At the r2SCAN+D3(BJ) level, C13H16Ru [P-1] (at 2 GPa) shows a volume of 7.5 Å³ per atom. In experiments on C13H16Ru (P-1) at ambient pressure, the volume is 8.54 Å³/atom (100 K, diffraction).

According to HSE06+D3, Hf4ZrS9Se [P3m1] has a volume of 23.1 Å³ per atom.

According to DFT-PBEsol, CaTaO2 [C2/m] (on the lattice of CaVO2) (remark: doubtful) has a theoretical band gap of 0.00 eV.

According to PET-OMat-S (machine-learned potential), La2VNiO6 [R-3] (remark: not the ground state) has a volume of 12.2 Å³ per atom.

According to DFT-PBEsol, AgAuBr6 [P312] has a volume of 26.2 Å³ per atom.

At the r2SCAN+rVV10 level, H8N2S2Si4 [C2/c] ((100)-plane biaxial strain: -3%, cell clamped out of plane) shows a mean distance to the nearest neighbour of 1.561 Å, a shortest distance from N to its first shell of neighbours of 1.467 Å and a longest distance from N to its first shell of neighbours of 1.467 Å.

At the hybrid DFT (HSE06) level, ordered KBr0.8I0.2 [C2/m] (with the lattice vectors of Tl5Br4I) shows a theoretical band gap of 4.93 eV.

According to DFT-PBEsol, AuPt3Sn8 [R-3] (at 3 GPa) has a volume of 22.7 Å³ per atom.

According to DFT (LDA), C6H15Cl3CuN2O [Pna21] (remark: doubtful: the run may have ended in a false, metastable or unconverged electronic or spin state) has a net moment of 0.00 μB per atom.

At the vdW-DF2 level, Ni7Ta [C2/m] (moments aligned ferromagnetically) (remark: doubtful: the result may owe much to the strain of another method's geometry) shows a net moment of 0.08 μB per atom.

According to hybrid DFT (HSE06), AlCuSSe [C2/m] has a theoretical band gap of 1.73 eV.

According to DFT-PBEsol, Rb2Cd2SbBi [P4mm] has a lowest optical phonon at the zone centre (negative if imaginary) of 30.59 cm⁻¹.

According to vdW-DF3-opt2, As2CdK4 [R-3m] has a hole mass (harmonic mean over directions) of 1.872 m_e.

According to EAM (force field), Fe4CoPd2Ni [I4/mmm] has an elastic constant C44 of 80.06 GPa, a Poisson's ratio (Hill average) of 0.356, a longitudinal speed of sound in a polycrystal of 4.863 km/s, a transverse speed of sound in a polycrystal of 2.301 km/s and an elastic Debye temperature of 332.2 K.

According to r2SCAN+rVV10, CuHf3PtZr3 [R3] has a density of states within about 0.2 eV of the Fermi level of 1.069 states/eV per atom.

According to PET-OMAD-S (machine-learned potential), CdPb3S6Sn2 [C2/m] has a lowest optical phonon at the zone centre (negative if imaginary) of 36.76 cm⁻¹.

According to hybrid DFT (HSE06), BaCuO2 [Cmmm] (+1.6% strain along the [010] axis, no transverse cell relaxation) has an energy relative to the unstrained cell of 3.016 meV/atom and a uniaxial stress, positive in tension of 3.901 GPa.

At the DFT (r2SCAN) level, ZrTe2 [R-3m] shows a density of states within about 0.2 eV of the Fermi level of 0.211 states/eV per atom and a mean Fermi velocity of 4.288 10⁵ m/s.

At the SevenNet-l3i5 (machine-learned potential) level, BiSe2Sn [P21/m] (remark: doubtful: it relaxed to a cell whose proportions differ from the given one's by over 8%) shows a lowest optical phonon at the zone centre (negative if imaginary) of -62.83 cm⁻¹.

According to WC, KNaO4PTl [I-4] (remark: doubtful) has a hole mass (harmonic mean over directions) of 1.260 m_e.

At the v2-sregTM level, C5Si6Sn [P3m1] (at 1 GPa) shows a density of states within about 0.4 eV of the Fermi level of 0.239 states/eV per atom.

According to DFT-PBEsol, Mg2Pb5S5Se2 [Cm] (-1% uniaxial deformation along [010]) has a mean electron mass of 0.23 electron masses.

According to DFT (r2SCAN), Be2Cd5S6Se [R3m] has a hole mass (harmonic mean over directions) of 0.489 m_e.

At the DFT (r2SCAN) level, BCsF2H2 [P-4m2] (ordered Pmm2 structure with 67% unlike-atom pairs) shows an energy of formation of -1.77 eV per atom.

At the r2SCAN+rVV10 level, GeTe3 [P21/m] shows a density of 6.518 g/cm³, a mean distance to the nearest neighbour of 2.884 Å, a lattice constant a of 6.144 Å, a lattice constant b of 4.156 Å, a lattice constant c of 9.105 Å and a β of the conventional cell of 93.48 °.

At the DFT-PBEsol level, ordered Ga2Se0.5Te2.5 [Imm2] shows an energy of formation of -0.17 eV per atom.

At the PET-OMAD-S (machine-learned potential) level, CGeSi4Sn2 [P1] (remark: doubtful: it relaxed to a cell whose proportions differ from the given one's by over 8%) shows a bulk modulus of 61 GPa.

At the DFT (r2SCAN) level, Ag2AuCu5 [Amm2] shows a longest distance from Cu to its first shell of neighbours of 2.770 Å.

According to PET-MAD-S 1.6 (machine-learned potential), AgCuIn2S4 [I-42m] (strained +3.38% in shear between [001] and [110]) has an energy relative to the unstrained cell of 2.072 meV/atom and a shear stress of 0.884 GPa.

At the hybrid DFT (HSE06) level, WCl6 [P-31m] (on the lattice of TcCl6) shows a theoretical smallest direct gap of 2.268 eV.

According to DFT (r2SCAN), In2Al2PAs3 [Cmm2] (+1.5% biaxial strain in the (001) plane) has an energy relative to the unstrained cell of 3.446 meV/atom and a mean in-plane stress, positive in tension of 1.469 GPa.

At the hybrid DFT (HSE06) level, Cl4H2Sn2 [P21/c] (biaxial ε_∥ = +1%, (001) plane) shows a theoretical smallest direct gap of 4.366 eV.